Computed values

AlAs₆Ga₅ (P3m1), uniaxial strain ε = -1.6% along [11̄00]; PET-OMAD-S (machine-learned potential); energy difference ΔE with respect to the unstrained lattice: 1.743 meV atom⁻¹; axial stress under uniaxial loading (tensile positive): -1.550 GPa
O₆RuSr₂Ti (P4/mmm), under biaxial strain of -2.4% in the (100) plane; DFT-PBEsol (remark: doubtful); energy difference ΔE with respect to the unstrained lattice: 16.39 meV atom⁻¹; ⟨σ∥⟩ (tension positive): -9.328 GPa
nitratine (sodium nitrate) (R3̄c), under 6 GPa; PET-MAD-S 1.6 (machine-learned potential); V/N: 10.6 Å3/atom [measured: NaNO3 (R-3c) at ambient pressure: volume = 12.28 Å³/atom (diffraction)]
InSSbTe₂, nanosheet, cell parameters taken from BiSbSTe₂; HSE03; theoretical band gap: 0.88 eV
Se₈Sn₃Zr (P3̄m1); PBE+D3(BJ); V/N: 25.2 Å3/atom
Ge₃Lu₃Ni₂ (Cmcm); DFT-PBE; total magnetic moment per atom: 0.00 μ_B/atom
PZO (Pm3̄m), under 5 GPa; DFT-PBEsol; isotropic Poisson ratio (VRH): 0.300; polycrystalline longitudinal sound velocity: 6.077 km s⁻¹; shear sound speed (polycrystalline): 3.250 km s⁻¹; θD from elastic constants: 451.3 K
2H-copper scandium oxide (P6₃/mmc); PET-OMat-S (machine-learned potential); V/N: 13.1 Å3/atom [measured: volume = 12.77 Å³/atom (50 K, diffraction)]
SSeW (Cm), uniaxial strain ε = +1.5% along [010]; vdW-DF-cx; directional harmonic mean hole mass ⟨1/mh*⟩⁻¹: 0.733 mₑ; energy difference ΔE with respect to the unstrained lattice: 2.807 meV atom⁻¹; axial stress under uniaxial loading (tensile positive): 3.043 GPa
Se₃Sn₂Te₃Ti (P3m1); r²SCAN+rVV10 (remark: doubtful: it includes the strain energy of another functional's geometry); formation energy: -0.49 eV per atom
yttrium disilicide (P6/mmm), cell parameters taken from YGa₂; DFT-PBEsol (remark: doubtful); mean Si-site bond distance (CN = 3): 2.402 Å
In₄P₃Sb (P4̄3m); DFT-PBE; arithmetic mean of the Voigt and Reuss shear moduli: 26.34 GPa; Young's modulus (Voigt–Reuss–Hill average): 67.54 GPa; second-order elastic constant C11: 75.43 GPa; second-order elastic constant C12: 39.81 GPa; second-order elastic constant C44: 34.23 GPa; isotropic Poisson ratio (VRH): 0.282
Ag2CuIn (P3m1), -1.5% biaxial strain in the (0001) plane; DFT-PBEsol; V/N: 16.7 Å3/atom
rhombohedral silver bismuth selenide (R3̄m), under biaxial strain of -2.4% in the (112̄0) plane; DFT-PBEsol; energy difference ΔE with respect to the unstrained lattice: 8.672 meV atom⁻¹; ⟨σ∥⟩ (tension positive): -2.460 GPa
AlGaIn₂S₆ (R3); DFT-PBE; formation energy: -0.62 eV per atom
ScInAlN3 (Cm); DFT-PBEsol; a: 16.17 Å; cell parameter along the b axis: 3.112 Å; unit-cell edge length c: 5.477 Å; crystallographic density Dx: 5.837 g cm⁻³; average nearest-neighbour interatomic distance: 2.103 Å; ∠(a, c) of the conventional cell: 109.1 °
Ag₂HgO₄Si (Pc), uniaxial strain ε = +1.6% along [010]; DFT-PBEsol (remark: doubtful: the gap is so narrow that the bands may be crossed or inverted); theoretical min. direct gap: 0.053 eV
Ba₂BiO₆Ta (Pmm2), cell parameters taken from Pb₂BiTaO₆; PBE0@PBE; theoretical band gap: 3.42 eV [measured: Ba2BiO6Ta (R-3): band gap = 3.2 eV (film, 40 nm, optical absorption)]
CdMg₂O₄Zn (P4̄m2); DFT-PBEsol; V/N: 12.8 Å3/atom
InN₂Sc (P3m1); AM05 (remark: doubtful); directional harmonic mean hole mass ⟨1/mh*⟩⁻¹: 0.609 mₑ
O₆RuSnSr₂ (Fm3̄m); DFT-r2SCAN; density of states within about 0.2 eV of the Fermi energy: 0.419 states/eV per atom; spin polarisation near the Fermi level: -99.29 %; maximum site-projected spin moment: 1.418 μB
AlO₆Sc₃ (R3); mBJ; theoretical min. direct gap: 5.558 eV
Hf₂O₆PbSr (Pmm2), under biaxial strain of +1.5% in the (001) plane; MACE-MPA-0 (machine-learned potential); energy difference ΔE with respect to the unstrained lattice: 5.898 meV atom⁻¹; ⟨σ∥⟩ (tension positive): 4.311 GPa
GeO₄Si (I4₁md), uniaxial strain ε = +1% along [110]; DFT-PBE; directional harmonic mean hole mass ⟨1/mh*⟩⁻¹: 1.299 mₑ
Cs2TiF6 (P-3m1), +1.5% biaxial strain in the (0001) plane; DFT-PBEsol; theoretical min. direct gap: 5.061 eV
Al₂AsP (P4̄m2), uniaxial strain ε = -1% along [110]; DFT-r2SCAN; V/N: 21.6 Å3/atom
HfZr2TiO8 (P-42m), +0.75% uniaxial strain along [001]; DFT-PBEsol; theoretical min. direct gap: 3.404 eV
Co₂NiSi₂V (Pmc2₁), under biaxial strain of +0.8% in the (001) plane; DFT-PBE; V/N: 11.9 Å3/atom
TiMoSi2 (Pmm2); DFT-PBE; density of states within about 0.2 eV of the Fermi energy: 0.469 states/eV per atom; Fermi-surface average of vF: 5.135 10⁵ m/s
YScAl2N4 (Fmmm); DFT-PBEsol; V/N: 10.7 Å3/atom
bismuth manganite (R3c); DFT (LDA) (remark: doubtful: it includes the strain energy of another functional's geometry); structural energy difference relative to the R3m form: -26.35 meV atom⁻¹
InN₈Sc₃Y₄ (P2/m); PET-OMat-S (machine-learned potential); formation energy: -1.56 eV per atom